Simulation summary

Crystal & Space group & Theory & Remark & Atomic volume [A^3/atom] & experiment \\
\hline
rhombohedral Rh$_{3}$Co$_{4}$ & R3m & r2SCAN & doubtful & 12.4 & - \\
orthorhombic MnPd$_{4}$Cu$_{3}$Ni & Fmm2 & r2SCAN & - & 13.3 & - \\
orthorhombic IrNi$_{6}$Cu$_{5}$ & Immm & r2SCAN & doubtful & 11.2 & - \\
monoclinic MgAl$_{2}$Se$_{2}$S$_{2}$ & C2 & PBEsol & - & 23.1 & - \\
tetragonal Nb$_{5}$Ga$_{3}$ & I4/mcm & PBEsol & - & 16.5 & volume 16.78 Å³/atom (diffraction) \\
monoclinic SnPb$_{5}$O$_{8}$ & P2/m & SevenNet-0 (machine-learned potential) & - & 17.6 & - \\
tetragonal ordered Si$_{0.25}$Ge$_{0.75}$O$_{2}$ & P$\bar{4}$ & HSE06 & - & 16.2 & - \\
Pb5STeSe3 & #44 & GFN1-xTB (tight binding) & - & 26.4 & - \\
tetragonal PrCuSb$_{2}$ & P4/nmm & PBEsol & - & 22.7 & - \\
Y3Ge2 & P4/mbm & PET-OMat-S (machine-learned potential) & - & 24.6 & - \\
monoclinic FeMoCo$_{16}$ & C2/m & r2SCAN & doubtful & 11.1 & - \\
cubic ordered PtIn$_{1.5}$Ga$_{0.5}$ & Pn$\bar{3}$m & N12 & - & 20.7 & - \\